First-principles data

Q: What does PET-OMat-S (machine-learned potential) give for tetragonal Al2Mo [I4/mmm]?
A: The average volume per atom is 15 Å3/atom.

Task: estimate the PBE+U result for RbGd2CuS4 [Cmcm].
Answer: average volume per atom 24 Å3/atom
Experimentally, RbGd2CuS4 (Cmcm) has a volume of 23.69 Å³/atom (153 K, diffraction).

Q: What does SevenNet-l3i5 (machine-learned potential) give for SrAuBi [P63/mmc] (+1% biaxial strain in the (10-10) plane)?
A: The average volume per atom is 31 Å3/atom.
In experiments on unstrained SrAuBi (P63/mmc), the volume is 28.80 Å³/atom (diffraction).

Q: What does PBEsol give for CsCl-type HgLa (+3% biaxial strain parallel to (001))?
A: The average volume per atom is 29 Å3/atom.
In the lab, unstrained HgLa (Pm-3m) shows a volume of 28.85 Å³/atom (diffraction).

Task: estimate the PET-OMAD-S (machine-learned potential) result for orthorhombic ordered Ge0.5Si0.5O2 [Cmmm] (-0.8% uniaxial deformation along [100]).
Answer: average volume per atom 9 Å3/atom

Q: What does optB86b-vdW give for tetragonal InBaP [I41md]?
A: The average volume per atom is 30 Å3/atom.

Q: What does GFN1-xTB (tight binding) give for fluorite-type CoSi2 [Fm-3m] (+1.6% biaxial strain in the (110) plane)?
A: The average volume per atom is 14 Å3/atom.
When unstrained CoSi2 (Fm-3m) is measured, the volume is 12.87 Å³/atom (diffraction).

Task: estimate the PBE result for 1:2 ordered perovskite Nb2MgBa3O9.
Answer: average volume per atom 14 Å3/atom
Experiment gives Nb2MgBa3O9 (P-3m1) a volume of 13.65 Å³/atom (diffraction).

Q: What does r²SCAN give for B1 CdTe?
A: The average volume per atom is 28 Å3/atom.
Measurements on CdTe (F-43m) find a volume of 34.01 Å³/atom (diffraction).

Q: What does PET-OMAD-S (machine-learned potential) give for trigonal HgGeNAs [P3m1]?
A: The average volume per atom is 20 Å3/atom.

Q: What does LDA give for monoclinic Zn3S2Se [Cc]?
A: The average volume per atom is 19 Å3/atom.

Task: estimate the PBEsol result for monoclinic AlGa3In2N6 [Cm] (-1.5% biaxial strain parallel to (100)).
Answer: average volume per atom 12 Å3/atom

Task: estimate the SevenNet-l3i5 (machine-learned potential) result for monoclinic Ni2CoRu [C2/m].
Answer: average volume per atom 12 Å3/atom

Task: estimate the GFN1-xTB (tight binding) result for monoclinic ordered MoS0.25Se1.75 [Pm] (-3% biaxial strain parallel to (001)) (remark: doubtful: it relaxed to a cell whose proportions differ from the given one's by over 8%).
Answer: average volume per atom 19 Å3/atom

Q: What does MACE-MPA-0 (machine-learned potential) give for KNbO2S [P4mm] (+3% biaxial strain in the (001) plane)?
A: The average volume per atom is 20 Å3/atom.

Q: What does rigid-ion Morse (force field) give for tetragonal ordered Mg0.5Zn0.5O [P-4m2] (+2.4% biaxial strain parallel to (100))?
A: The average volume per atom is 12 Å3/atom.

Task: estimate the r²SCAN result for beta-SiC (+2.25% biaxial strain parallel to (110)).
Answer: average volume per atom 11 Å3/atom
In experiments on unstrained SiC (F-43m), the volume is 10.35 Å³/atom (diffraction).

Task: estimate the r²SCAN result for TiTaNb2Co8 [R3m].
Answer: average volume per atom 12 Å3/atom

Q: What does PET-OMAD-S (machine-learned potential) give for Sr3Hf3Al16 [C2/m] (-1% biaxial strain in the (001) plane)?
A: The average volume per atom is 20 Å3/atom.

Task: estimate the MACE-MPA-0 (machine-learned potential) result for In2Ga2NSb3 [R3m].
Answer: average volume per atom 28 Å3/atom

Q: What does MACE-MPA-0 (machine-learned potential) give for monoclinic ordered Ta1.5Nb0.5Se5 [Pm]?
A: The average volume per atom is 28 Å3/atom.

Task: estimate the LDA result for RuNbO4 [Cmmm].
Answer: average volume per atom 11 Å3/atom

Task: estimate the PBE result for tetragonal GeSb2Te4 [I-4m2].
Answer: average volume per atom 32 Å3/atom

Q: What does PBEsol give for tetragonal ordered Ga0.5In0.5N [P4/mmm]?
A: The average volume per atom is 11 Å3/atom.

Q: What does PET-OMat-S (machine-learned potential) give for tetragonal Mn2Sb [P4/nmm] (remark: not the ground state)?
A: The average volume per atom is 17 Å3/atom.
In experiments on it, the volume is 18.17 Å³/atom (diffraction).

Q: What does PBEsol give for tetragonal Al2AgCo [P4/mmm] (-2.4% biaxial strain parallel to (001))?
A: The average volume per atom is 13 Å3/atom.

Q: What does PBEsol give for hexagonal AgBaAs [P63/mmc]?
A: The average volume per atom is 27 Å3/atom.
Measurements on it find a volume of 27.32 Å³/atom (diffraction).

Task: estimate the LDA result for rhombohedral Al2GaScO6 [R3] (+2.4% biaxial strain parallel to (10-10)).
Answer: average volume per atom 10 Å3/atom

Q: What does PET-MAD-S 1.6+D3(BJ) (machine-learned potential) give for trigonal Bi5SbTe6 [P3m1] (+1.5% biaxial strain parallel to (0001))?
A: The average volume per atom is 35 Å3/atom.

Q: What does revPBE+D3(BJ) give for zincblende ZnTe?
A: The average volume per atom is 28 Å3/atom.
Experimentally, ZnTe (F-43m) has a volume of 28.22 Å³/atom (diffraction).

Q: What does LDA give for orthorhombic V6BC3 [Amm2]?
A: The average volume per atom is 9 Å3/atom.

Q: What does PET-MAD-S 1.6 (machine-learned potential) give for orthorhombic CoMoB [Pnma]?
A: The average volume per atom is 10 Å3/atom.
When it is measured, the volume is 10.39 Å³/atom (diffraction).